PBE+U predicts that MnMg3RbF9 (P-6c2, no. 188) has a ΔHf of -3.46 eV atom⁻¹.
DFT-PBE gives NbWTi2O8 (Imm2) (-1% uniaxial strain along [010]) a longest Ti bond length in the first coordination shell of 2.046 Å and a strain averaged over the two transverse directions of 0.194 %.
DFT-PBE gives MnP-type NiGe (-1% axial strain in the [010] direction) a cell parameter a of 5.424 Å, a lattice parameter b of 3.446 Å, a unit-cell parameter c of 5.866 Å, a crystallographic density Dx of 7.956 g/cm^3, an average nearest-neighbor distance ⟨dNN⟩ of 2.355 Å and a smallest first-neighbour distance of nickel of 2.355 Å. When NiGe (Pnma) is measured, a = 5.4, b = 3.45, c = 5.85 Å (powder, X-ray diffraction, on the paper's own axes).
DFT-r2SCAN gives Al4Zn3Mg3N8 (C2, no. 5) (-3% axial strain in the [010] direction) an electron effective mass m* of 0.25 mₑ.
MACE-MPA-0 (machine-learned potential) predicts that BiSc3O6 (R3, no. 146) (+0.5% axial strain in the [0001] direction) has a strain energy Es of 0.169 meV per atom and a tension-positive uniaxial stress of 0.812 GPa.
DFT-PBEsol predicts that SnGeTe2 (Pm) has a calculated bandgap of 0.00 eV.
TPSS gives GeSi3O8 (P312, no. 149) (P312 configuration, 50% heteroatomic pairs) (remark: doubtful: it includes the strain energy of another functional's geometry) a ΔHf of -2.57 eV atom⁻¹.
CHGNet 0.3.0 (machine-learned potential) gives MnP-type NiSi (Pnma, no. 62) (+1.2% axial strain in the [001] direction) (remark: doubtful: it relaxed to a cell whose proportions differ from the given one's by over 8%; without LO-TO splitting) a highest Γ-point phonon frequency of 285 cm^-1. When NiSi (Pnma) is measured, the highest zone-centre phonon is 398 cm⁻¹ (film, Raman scattering at room temperature).